Crystal; Space group; System; Functional; Result; experiment
WZrS4; P-6m2, hexagonal; neutral W interstitial, 24-atom supercell; DFT (LDA); near-Fermi-level density of states (DOS, window half-width ≈ 0.4 eV) 0.303 states/eV per atom; -
Li7Pb2; Cmmm, orthorhombic; neutral Li on the Pb site (next to 13 Li and 1 Pb), 36-atom supercell; WC; near-Fermi-level density of states (DOS, window half-width ≈ 0.4 eV) 0.229 states/eV per atom; -
Ag3Cu3Sn2; Pmm2, orthorhombic; -; PBE+D3(BJ); near-Fermi-level density of states (DOS, window half-width ≈ 0.4 eV) 0.263 states/eV per atom; -
ThIr2Si2; P4/nmm, tetragonal; -; DFT (r2SCAN); near-Fermi-level density of states (DOS, window half-width ≈ 0.4 eV) 0.462 states/eV per atom; -
HfTiSe2Te2; P2/m; -; PBE+D3(BJ); near-Fermi-level density of states (DOS, window half-width ≈ 0.4 eV) 0.333 states/eV per atom; -
NiAl3; Cmmm; -; DFT (PBE); near-Fermi-level density of states (DOS, window half-width ≈ 0.4 eV) 0.437 states/eV per atom; -
TaMoS4; P-6m2, hexagonal; neutral S vacancy (next to 3 Ta), 24-atom supercell; PBE+D3(BJ); near-Fermi-level density of states (DOS, window half-width ≈ 0.4 eV) 0.250 states/eV per atom; -
TaNbCo6; Fm-3m, cubic; -; DFT (PBEsol); near-Fermi-level density of states (DOS, window half-width ≈ 0.4 eV) 1.080 states/eV per atom; -
PtPd5Si3; Amm2, orthorhombic; neutral Pt on the Si site (next to 7 Pd and 2 Pt), 36-atom supercell; DFT (r2SCAN); near-Fermi-level density of states (DOS, window half-width ≈ 0.4 eV) 0.337 states/eV per atom; -
Ir2RhCo9; P-62m, hexagonal; -; revPBE; "near-Fermi-level density of states (DOS, window half-width ≈ 0.4 eV) 1.105 states/eV per atom; spin polarization near the Fermi level -31.34 %; maximum local spin moment 1.817 μB"; -
CsCl-type ZrOs; -; -; DFT (PBE); near-Fermi-level density of states (DOS, window half-width ≈ 0.4 eV) 0.239 states/eV per atom; -
Ti2TaNbRu4; R-3m, rhombohedral; neutral Ti on the Nb site, 32-atom supercell; DFT (r2SCAN); near-Fermi-level density of states (DOS, window half-width ≈ 0.4 eV) 0.967 states/eV per atom; -
Hf5ZrN6; P2/m, monoclinic; O at the N position (site 2 of 4), on 1 of 12 sublattice sites; RPBE; near-Fermi-level density of states (DOS, window half-width ≈ 0.4 eV) 0.295 states/eV per atom; -
Li (lithium); Cmcm, orthorhombic; -; DFT (PBE); "near-Fermi-level density of states (DOS, window half-width ≈ 0.4 eV) 0.469 states/eV per atom; Drude ħω_p (rms average over x, y and z) 6.492 eV; ρ0λ averaged over transport directions 9.665 10⁻¹⁶ Ω m²"; Li (Im-3m): plasma energy = 6.4 eV (by fitting optical data)
CoPtAl2; P4/mmm; -; DFT (PBE); "near-Fermi-level density of states (DOS, window half-width ≈ 0.4 eV) 0.397 states/eV per atom; spin polarization near the Fermi level 8.29 %; maximum local spin moment 0.781 μB"; -
Ti2ZrCN2; I4mm, tetragonal; B at the N position (next to 2 Ti and 4 Zr), on 1 of 10 sublattice sites; DFT (PBEsol); near-Fermi-level density of states (DOS, window half-width ≈ 0.4 eV) 0.326 states/eV per atom; -